## TaMo4Se10 in P1, sheet, 1 layer
MS1 results
remark: doubtful: it includes the strain energy of another functional's geometry
formation energy: -0.7 eV atom⁻¹

## rutile titanium(IV) oxide in P4$_2$/mnm, tetragonal, Sr-for-Ti substitution, substitution level 1/16
HSE06 results
calculated energy separation between the highest filled and lowest empty states: 0.216 eV
largest atomic spin magnetic moment: 0.755 Bohr magnetons

## Nb$_4$InC$_2$P in P$\bar{6}$m2, hexagonal
PBEsol results
lowest zone-center optical phonon frequency (negative if imaginary): 76.72 1/cm

## (010) Al$_6$PAs$_5$ surface in Cm, monoclinic, 18.0-Å-thick slab
PBEsol results
E$_{surf}$: 0.8 J m⁻²

## (100) YZrBi surface in I4/mmm, tetragonal, 4.3-Å-thick slab
HSE06 results
workfunction: 3.6 eV

## NiAgCu$_2$In$_2$ in P3m1, trigonal, Pd-for-Ag substitution, substitution level 1/6
r2SCAN results
density of states N(E) averaged over approximately E$_F$ ± 0.4 eV: 0.345 states/eV per atom

## (10$\bar{1}$0) Y$_3$NiGa$_3$Sn$_2$ surface in P$\bar{6}$2m, hexagonal, 18.7-Å-thick slab
HSE03 results
density of states N(E) averaged over approximately E$_F$ ± 0.2 eV: 0.411 states/eV per atom

## FePtCu$_2$ in P4mm, tetragonal, neutral Pt vacancy defect, 32-atom supercell, referenced to the pure elements
SevenNet-l3i5 (machine-learned potential) results
remark: doubtful: it relaxed to a cell whose proportions differ from the given one's by over 8%
E$_{form}$: 1.6 eV

## PtCuAl3 in P3m1
EAM (force field) results
remark: doubtful: it relaxed to a cell whose proportions differ from the given one's by over 8%
average volume per atom: 16 Å³/atom

## (001) YNi$_4$Sn$_6$ surface in I$\bar{4}$2m, tetragonal, 4.6-Å-thick slab
HSE12s results
calculated E$_{gap}$: 0.0 eV

## (100) Ir$_8$Cu surface in I4/mmm, tetragonal, 8.1-Å-thick slab
HSE06 results
calculated E$_{gap}$: 0.0 eV

## (001) Hf$_2$V$_2$C$_3$ surface in C2/m, monoclinic, 10.0-Å-thick slab
HSE06 results
calculated E$_{gap}$: 0.0 eV

## r-TiAl$_2$, Pd-for-Al substitution (next to 8 Al and 4 Ti), substitution level 1/16
HSEsol results
density of states N(E) averaged over approximately E$_F$ ± 0.4 eV: 0.338 states/eV per atom

## Mg$_4$Hf$_4$Sb$_3$As in Amm2, orthorhombic
PBEsol results
speed of sound (longitudinal, polycrystalline): 4.052 km s⁻¹
v$_t$ (polycrystal): 2.229 km s⁻¹
elastic Debye temperature θ$_D$: 264.7 K

## Mg$_2$IrZn$_2$ in C2/c, monoclinic
PBEsol results
formation energy: -0.2 eV atom⁻¹

## (010) CoCu$_3$ surface in C2/m, monoclinic, 4.9-Å-thick slab
r2SCAN results
total magnetic moment per atom: 0.5 Bohr magnetons per atom

## Cs4Fe2O5 in C2/c
r2SCAN results
remark: not the ground state
largest atomic spin magnetic moment: 3.729 Bohr magnetons

## orthorhombic perovskite YGaO$_3$, Ti-for-Y substitution, substitution level 1/8
r²SCAN+rVV10 results
net magnetic moment of the simulation cell (spin only): 1 Bohr magnetons
largest atomic spin magnetic moment: 0.820 Bohr magnetons

## In$_2$GaAs$_3$ in R3, rhombohedral, Fe-for-Ga substitution (site 1 of 2), substitution level 1/4
HSE06 results
remark: doubtful: it includes the strain energy of another functional's geometry
energy of substitution: 1.3 eV

## (010) TiMo surface in Pmmn, orthorhombic, 4.4-Å-thick slab
PBEsol results
density of states N(E) averaged over approximately E$_F$ ± 0.2 eV: 1.423 states/eV per atom

## TaVAl in Imma, orthorhombic, neutral vanadium-on-Ta antisite, 36 atoms per supercell
MS-B86bl results
density of states N(E) averaged over approximately E$_F$ ± 0.4 eV: 0.816 states/eV per atom

## ErAu$_2$In in Fm$\bar{3}$m, cubic
HSE06 results
total magnetic moment per atom: 0.7 Bohr magnetons per atom

## TaVB$_3$ in Cmcm, orthorhombic, neutral vanadium vacancy defect, 50 atoms per supercell
HSE06 results
density of states N(E) averaged over approximately E$_F$ ± 0.4 eV: 0.226 states/eV per atom

## CuP$_2$O$_4$H$_4$ in P2$_1$/c, monoclinic
r²SCAN+D3(BJ) results
lattice parameter a: 7.036 angstrom
cell length b: 5.275 angstrom
length of lattice vector c: 6.156 angstrom
angle between the a and c axes of the conventional cell: 98.16 °
experiment: a = 7.208, b = 5.322, c = 6.212 Å (100 K, X-ray diffraction, on the paper's own axes)